| Formula | Symmetry | Case | Method | Remark | Result | measured |
|---|---|---|---|---|---|---|
| CuSnO<sub>2</sub> | No. 12 | - | GW (G₀W₀@r2SCAN) | - | calculated bandgap 2.35 eV | - |
| Ga3AlN4 | P3m1 | +0.8% uniaxial strain along [0001] | GFN1-xTB (tight binding) | - | V/N 12.9 Å3/atom | - |
| KCaTa<sub>2</sub>O<sub>6</sub> | No. 65 | - | SevenNet-0 (machine-learned potential) | without LO-TO splitting | maximum zone-center phonon frequency (no LO-TO splitting) 702 1/cm | - |
| Cu<sub>2</sub>HgGeSeTe<sub>3</sub> | No. 8 | - | MACE-MPA-0 (machine-learned potential) | - | V/N 28.4 Å3/atom | - |
| MgCdCu<sub>3</sub>Ga | No. 186 | - | MS0 | - | formation energy from the elements -0.23 eV atom⁻¹ | - |
| WTeO<sub>6</sub> | No. 147 | - | LDA | doubtful: it includes the strain energy of another functional's geometry | formation energy from the elements -1.77 eV atom⁻¹ | - |
| RuGe | C2/m | - | rVV10 | - | V/N 16.0 Å3/atom | - |
| Mn<sub>2</sub>Fe<sub>5</sub>Co | No. 99 | - | PBEsol | - | magnetic moment per atom 1.85 μB/atom | - |
| Ti<sub>5</sub>ZnCd<sub>2</sub> | No. 139 | - | BEEF-vdW | - | calculated bandgap 0.00 eV | - |
| potassium rubidium copper bromide (KRb5Cu2Br4) | C2/m, No. 12 | - | HSE06 | - | crystal density 2.939 g/cc; average nearest-neighbor distance ⟨d<sub>NN</sub>⟩ 3.453 Å; a 8.569 Å; b lattice parameter 14.94 Å; unit cell dimension c 8.567 Å; cell angle beta (conventional cell) 109.8 degrees | - |
| BaLaAuTe<sub>3</sub> | No. 63 | - | SevenNet-0 (machine-learned potential) | - | bulk modulus B<sub>0</sub> 28 GPa | - |
| ZnCu2GeS4 | Pmn21, #31 | pressure: 12 GPa | Hartree-Fock | - | photon energy at which the absorption coefficient reaches 10 μm⁻¹ 9.894 eV; R(589 nm) 10.81 %; real part of the complex refractive index at 589 nm 1.980; optical extinction coefficient at a wavelength of 589 nm 0.000; real part of the complex refractive index at 193 nm 2.139; optical extinction coefficient at a wavelength of 193 nm 0.000 | ZnCu2GeS4 (I-4) at ambient pressure: refractive index 2.65 (at 886 nm, variable-angle spectroscopic ellipsometry) |